| crystal | symmetry | case | theory | remark | result | experiment |
|---|---|---|---|---|---|---|
| orthorhombic Ti2N2O | Cmc21, No. 36 | uniaxial [100] strain of +1% | PBEsol | - | calculated energy gap 2.12 eV | - |
| trigonal Sc2Ge2Se5 | P-3m1, No. 164 | - | LDA | - | calculated lowest direct bandgap 0.847 eV | - |
| monoclinic Cs3Bi7Se12 | Cm, No. 8 | - | PBE | - | electron effective mass 0.21 mₑ | - |
| tetragonal BaPd2CS | P4mm, No. 99 | - | PBE | doubtful: it includes the strain energy of another functional's geometry | formation energy per atom -0.15 eV per atom | - |
| tetragonal SiO2 (silicon dioxide) | P41212, No. 92 | P = 4 GPa | PET-OMat-S (machine-learned potential) | - | volume per atom 12.6 Å^3/atom | SiO2 (P41212) at ambient pressure: volume 14.11 Å³/atom (10 K, diffraction) |
| fluorite-type zirconium dihydride | - | - | PBE | - | volume per atom 9.2 Å^3/atom | ZrH2 (I4/mmm): volume 9.25 Å³/atom (diffraction) |
| MnFe2Co | Pmmm | - | MACE-MPA-0 (machine-learned potential) | - | formation energy per atom 0.02 eV per atom | - |
| orthorhombic Hf2SnO6 | Immm, No. 71 | - | PET-OMAD-S (machine-learned potential) | - | volume per atom 10.7 Å^3/atom | - |
| defect chalcopyrite zinc aluminum selenide | - | uniaxial [001] strain of -1% | PBE | - | average transverse strain 0.361 % | - |
| Ga2AlSb3 | P3m1 | - | PBEsol | - | volume per atom 28.7 Å^3/atom | - |
| cubic Si8Ge7C | F-43m, No. 216 | +2% (001) biaxial strain, out-of-plane dimension fixed | PET-MAD-S 1.6 (machine-learned potential) | - | E_strained − E_unstrained 9.476 meV/atom; mean in-plane normal stress in the tension-positive convention 3.686 GPa | - |
| monoclinic Ga2AlNAs2 | Cm, No. 8 | - | r2SCAN | - | volume per atom 18.2 Å^3/atom | - |